polar orthorhombic ZrO2 by rigid-ion Morse (force field) => volume 11.4 Å³/atom; vs observed: volume = 11.28 Å³/atom (diffraction)
LaTh3Zn2 (Fmm2) by DFT-PBEsol => volume 25.9 Å³/atom
CoAl2 (P2/m) by DFT-PBE => volume 13.2 Å³/atom
MgCdZnTe3 (P63mc) by MACE-MPA-0+D3(BJ) (machine-learned potential) => volume 32.4 Å³/atom
ZrNbB4 (Immm) by PET-OMat-S (machine-learned potential) => volume 9.8 Å³/atom
alpha-CuInSe2 by DFT-PBEsol => volume 24.0 Å³/atom; vs observed: volume = 24.30 Å³/atom (293 K, diffraction)
MnNi2Pd3Ge3 (Amm2) by DFT-PBEsol => volume 13.7 Å³/atom
BiSbN2F2 (C2/c) by PBE+D3(BJ) => volume 14.9 Å³/atom
Ge7Sn3 (Imm2) by DFT-PBE => volume 27.6 Å³/atom
Ga2AsSb (P3m1) by DFT-PBE => volume 26.8 Å³/atom
CdMg3STe3 (Pmm2) by r2SCAN+D4 => volume 30.5 Å³/atom
AlInGa2Zn2O8 (C2/m) by MACE-MPA-0+D3(BJ) (machine-learned potential) => volume 11.0 Å³/atom
AlN (F-43m) by DFT-PBE => volume 10.7 Å³/atom; vs observed: AlN (P63mc): volume = 10.43 Å³/atom (diffraction)
WMo2Si6 (C222) by PET-OMAD-S (machine-learned potential) => volume 13.2 Å³/atom
Mg3Zn3S2Se3Te (Pm) by DFT-PBEsol => volume 24.0 Å³/atom
WMoTe4 (C2/m) by rev-vdW-DF2 => volume 25.4 Å³/atom
PdNiGeSi (Pmc21) by PET-OMat-S (machine-learned potential) => volume 14.4 Å³/atom
PbSi3C3Sn (Pm) by DFT-r2SCAN => volume 15.6 Å³/atom
L12 FeNi3 (Pm-3m) by EAM (force field) => volume 10.4 Å³/atom; vs observed: volume = 11.14 Å³/atom (diffraction)
ReMoO6 (P4mm) by SevenNet-l3i5 (machine-learned potential) => volume 14.0 Å³/atom
AlBP2 (P-4m2) by PET-OMat-S (machine-learned potential) => volume 16.0 Å³/atom
SnGeO4 (I41md) by DFT (LDA) => volume 10.4 Å³/atom
HgZnSeTe (P3m1) by DFT-PBE => volume 30.0 Å³/atom
NaAu2CdGe2 (Imm2) by DFT-PBEsol => volume 19.7 Å³/atom